DFT results

Ge3Sn in P-4m2 by DFT (PBE) => elastic constant C44 42.39 GPa, Poisson's ratio (Hill average) 0.229, Vickers hardness (empirical estimate) 5.197 GPa, longitudinal speed of sound in a polycrystal 4.340 km/s, transverse speed of sound in a polycrystal 2.573 km/s, elastic Debye temperature 283.2 K
WMoTe4, sheet by DFT (r2SCAN) => electron affinity 3.65 eV
wurtzite InN in P63mc, -2.25% biaxial strain in the (0001) plane, other dimensions held by PET-OMat-S+D3(BJ) (machine-learned potential) (remark: without LO-TO splitting) => highest zone-center phonon 590 cm⁻¹; vs observed: InN (F-43m): highest zone-centre phonon = 457 cm⁻¹ (film, Raman scattering)
tetragonal SrPdZnGe2 (strontium palladium zinc germanide) in I-4m2, no. 119, +1.5% axial strain in the [100] direction by DFT (PBE) => uniaxial stress, positive in tension 1.423 GPa
TmCo5Sb in Pnma by DFT (PBE) => volume 14.1 Å³ per atom
cubic KLaHfRuO6 in F-43m, no. 216 by MACE-MPA-0 (machine-learned potential) (remark: without LO-TO splitting) => highest zone-center phonon 777 cm⁻¹
2H-NbSe2, (0001)-plane biaxial strain: -1% by r2SCAN+D3(BJ) => lattice constant a 3.425 Å, lattice constant c 12.63 Å, density 6.490 g/cm³, mean distance to the nearest neighbour 2.589 Å, shortest distance from Se to its first shell of neighbours 2.589 Å, longest distance from Se to its first shell of neighbours 2.589 Å; vs observed: unstrained NbSe2 (hexagonal, P63/mmc): a = 3.45 Å, density = 6.3 g/cm³ (298 K)
rhombohedral Zn2HfSnO6 (zinc hafnium tin oxide) in R3, no. 146, (10-10)-plane biaxial strain: +0.8% by MACE-MPA-0 (machine-learned potential) => volume 12.0 Å³ per atom
WO3 in Pm-3m, +2% biaxial strain in the (001) plane by DFT (PBEsol) => volume 14.3 Å³ per atom; vs observed: unstrained WO3 (P21/c): volume = 13.22 Å³/atom (diffraction)
trigonal SrPb2Si2 (strontium lead silicide) in P-3m1, no. 164 by rev-vdW-DF2 => volume 28.8 Å³ per atom
NASICON-type CaTi4P6O24, +2.25% axial strain in the [0001] direction by PW91 (remark: doubtful) => electron effective mass 6.05 electron masses
tetragonal LuNbO4 (lutetium niobium oxide) in P-4m2, no. 115, external pressure of 2.5 GPa by DFT (r2SCAN) => change in volume -1.290 %
cubic HfSiO4 in F-43m, no. 216 by DFT (PBEsol) => static dielectric constant 3.8; vs observed: HfSiO4 (amorphous): static permittivity = 11
Ni2Cu5 in R-3m, -1.2% biaxial strain in the (0001) plane by DFT (PBEsol) => density of states within about 0.2 eV of the Fermi level 0.515 states/eV per atom
cubic perovskite CsHgF3 in Pm-3m, no. 221 by DFT (PBEsol) => lattice constant a 4.579 Å, density 6.752 g/cm³, mean distance to the nearest neighbour 2.479 Å; vs observed: a = 4.57 Å (cubic perovskite)
monoclinic ordered CoGe0.5Si0.5 in P21, no. 4, sheared by +3.6% between the [010] and [100] axes by MACE-MPA-0 (machine-learned potential) => energy relative to the unstrained cell 5.309 meV/atom, shear stress 4.085 GPa